Computed values

With PBE, we obtain for ScMn5Sn2C2 (space group I4/mmm) (under biaxial strain of +1.5% in the (110) plane) a volume of 14.4 Å³/atom. With PBE+D3(BJ), we obtain for W2MoReTe8 (space group Pm) (+1.6% strain applied along the [100] axis) a volume of 24.6 Å³/atom. With PET-OMAD-S (machine-learned potential), we obtain for kyanite (Al2SiO5) (under 1.5 GPa pressure) a volume of 9.2 Å³/atom. When Al2SiO5 (P-1) at ambient pressure is measured, the volume is 9.14 Å³/atom (diffraction). Calculations on NiTi2 (space group Fm-3m) with PBE yield a volume of 16.7 Å³/atom. Measurements on NiTi2 (Fd-3m) find a volume of 15.11 Å³/atom (diffraction). With MACE-MPA-0 (machine-learned potential), we obtain for KYSn2O6 (space group P4/mmm) a volume of 13.5 Å³/atom. Calculations on Al2AsSb (space group P-4m2) (-1% uniaxial strain along [110]) with PBE yield a volume of 26.8 Å³/atom. Calculations on MoFeGa (space group I4mm) (+2.4% uniaxial strain along [001]) with PBEsol (remark: doubtful) yield a volume of 13.0 Å³/atom. With PBEsol, we obtain for TiCu (space group R-3m) a volume of 13.8 Å³/atom. When TiCu (P4/mmm) is measured, the volume is 14.08 Å³/atom (diffraction). Calculations on beta-NaFeO2-type zinc germanium dinitride (under biaxial strain of +3% in the (001) plane) with PBEsol yield a volume of 11.9 Å³/atom. Experiment gives unstrained ZnGeN2 (Pna21) a volume of 11.40 Å³/atom (diffraction). With r2SCAN, we obtain for Ba2HgB2O6 (space group R-3m) a volume of 14.1 Å³/atom. Calculations on spinel ZnGa2O4 (space group Fd-3m) with SevenNet-0 (machine-learned potential) yield a volume of 10.8 Å³/atom. Calculations on Ag2In2NF (space group P4mm) (at 10 GPa) with r2SCAN yield a volume of 15.1 Å³/atom.